Task: estimate the DFT (r2SCAN) result for a tin atom occupying an arsenic lattice site in BaZrAs2O8 (P-3) (1 out of 6).
Answer: substitutional energy 2.28 eV

Task: estimate the MS0 result for Ga3B5N7As (R3m).
Answer: density of states within about 0.4 eV of the Fermi energy 0.064 states/eV per atom

Task: estimate the DFT (r2SCAN) result for a phosphorus atom occupying a selenium lattice site in Pd8Zn2Se (P4/mmm) (1 out of 4).
Answer: unit cell dimension a 3.910 angstrom, length of lattice vector c 10.87 angstrom, average nearest-neighbor distance at the 8-coordinate dopant site 2.432 angstrom and volume change per atom -0.969 %

Q: What does rVV10 give for IrSnSe4 (C2/m)?
A: The atomic volume is 24.4 Å^3/atom.

When NbRuSi (TiFeSi type, oI36, Ima2) is measured, the band gap is 0 eV (a metal, no gap).
Task: estimate the hybrid DFT (HSE06) result for NbRuSi (P-62m).
Answer: theoretical band-gap energy 0.00 eV

Task: estimate the DFT-PBEsol result for a tin atom occupying a manganese lattice site in Cu3Au-type Mn3Ge (1 out of 24).
Answer: substitutional energy 1.09 eV

Q: What does DFT-PBEsol give for ZrPdAg (P4/nmm)?
A: The density of states within about 0.4 eV of the Fermi energy is 0.618 states/eV per atom.

Task: estimate the HISS result for the (001) surface of RbBS3 (P21/c) (11.2 Å film).
Answer: theoretical direct band gap 3.862 eV

Task: estimate the rev-vdW-DF2 result for the (100) facet of LaPtGa2Al (Imm2) (17.0 Å slab).
Answer: vacuum work function 4.14 eV

Task: estimate the r2SCAN+SOC result for a phosphorus atom occupying an arsenic lattice site in Ta4InC2As (P-6m2) (1 out of 4) (remark: doubtful: it includes the strain energy of another functional's geometry).
Answer: substitutional energy -0.71 eV

Task: estimate the HSE03 result for CaPd6Cu6 (C2/m).
Answer: density of states within about 0.4 eV of the Fermi energy 0.226 states/eV per atom

Q: What does hybrid DFT (HSE06) give for the (110) facet of Zr2NbIn (P4/mmm) (7.5 Å slab) (remark: doubtful: it includes the strain energy of another functional's geometry)?
A: The surface energy σ is 1.77 J m⁻².

Q: What does AM05 give for Ga substituting for Al in Hf2Ta2AlC3 (P63/mmc) (25% Ga)?
A: The density of states within about 0.4 eV of the Fermi energy is 0.262 states/eV per atom.

Q: What does vdW-DF-C09 give for a neutral La vacancy in NaLaSe2 (R-3m) (52-atom cell, from the pure elements) (remark: doubtful: it includes the strain energy of another functional's geometry)?
A: The energy of formation is 9.01 eV.

In experiments on MgZn2O3 (alloy, P63mc), the band gap is 3.99 eV (film, optical transmission).
Q: What does DFT (LDA) give for a neutral oxygen vacancy defect (site 2 of 6) in MgZn2O3 (Pm) (24-atom host supercell)?
A: The theoretical largest Eg near the Fermi energy is 1.617 eV and the theoretical electronic gap between occupied and empty levels is 1.617 eV.

Task: estimate the DFT-PBEsol result for a neutral cerium vacancy defect (20-fold site) in CeNiB4 (I4/mmm) (24 atoms per supercell, pure elements as reference).
Answer: energy of formation 6.12 eV

Task: estimate the N12 result for a molybdenum atom occupying a vanadium lattice site in VCr3 (P4/mmm) (1 out of 8) (remark: doubtful: it includes the strain energy of another functional's geometry).
Answer: substitutional energy 0.48 eV

Q: What does PET-MAD-S 1.6 (machine-learned potential) give for a neutral lanthanum self-interstitial in La2Pd6Sn (P-3) (27 atoms per supercell, pure elements as reference)?
A: The energy of formation is 2.11 eV.

Q: What does DFT (r2SCAN) give for a germanium atom occupying a gallium lattice site in Ba3Zn4Ga2 (C2/m) (doped with 25% germanium)?
A: The volume change per atom is -0.657 %.

Task: estimate the DFT (r2SCAN) result for the (001) facet of Ge2Si (P21) (11.7-Å-thick slab passivated with hydrogen).
Answer: conduction band minimum below the vacuum level 3.57 eV

As measured, W0.2Mo0.8S2 (alloy, P63/mmc) has an optical gap of 1.82 eV (monolayer, PL emission energy, photoluminescence).
Task: estimate the HSE12 result for ordered W0.2Mo0.8S2 (Cm).
Answer: theoretical direct band gap 2.145 eV and direction-averaged hole mass mh (harmonic mean) 0.638 m0

Q: What does DFT (r2SCAN) give for a neutral oxygen self-interstitial in K2H2FeOF5 (C2/c) (44-atom host supercell)?
A: The maximum host-atom displacement Δr_max is 0.705 angstrom.

Q: What does DFT-PBEsol give for the (11-20) facet of BaAuSn (P-6m2) (9.8 Å slab)?
A: The vacuum work function is 3.48 eV.

Q: What does MS1 give for the (100) facet of chromium diphosphide (CrP2) (C2/m) (10.6 Å slab)?
A: The density of states within about 0.2 eV of the Fermi energy is 0.336 states/eV per atom.

Q: What does DFT-PBEsol give for the (100) facet of SrAg4Ge2 (Cmmm) (6.6 Å slab)?
A: The surface energy σ is 1.03 J m⁻².

Q: What does r2SCAN-L give for HfPtGe (P-62m) (remark: doubtful: it includes the strain energy of another functional's geometry)?
A: The E_form is -0.81 eV/atom.

Q: What does MS-B86bl give for Sb substituting for Co in Co (Fm-3m) (1 in 27) (remark: doubtful: it includes the strain energy of another functional's geometry)?
A: The substitutional energy is 0.82 eV.

Task: estimate the DFT-PBEsol result for the (001) facet of NbNiB2 (Pnma) (8.1 Å slab).
Answer: theoretical band-gap energy 0.00 eV

Q: What does SOGGA give for Mn2Co3Ga (P-3m1)?
A: The density of states within about 0.4 eV of the Fermi energy is 0.721 states/eV per atom, the spin polarization near EF is 70.22 % and the largest local magnetic moment (spin contribution) is 2.655 μ_B.

Task: estimate the hybrid DFT (HSE06) result for a neutral scandium antisite on the rhodium site in Sc2Rh6B (Fm-3m) (36 atoms per supercell, pure elements as reference) (remark: doubtful: it includes the strain energy of another functional's geometry).
Answer: energy of formation -0.25 eV

Task: estimate the DFT (r2SCAN) result for ordered Sr0.5Ca0.5AuSn (P-3m1).
Answer: theoretical band-gap energy 0.00 eV

Task: estimate the DFT (r2SCAN) result for InNiSb (F-43m).
Answer: unit cell dimension a 6.218 angstrom, ρ_calc 8.159 g/cc, nearest-neighbor distance averaged over all atoms 2.692 angstrom and separation of the closest pair of atoms 2.692 angstrom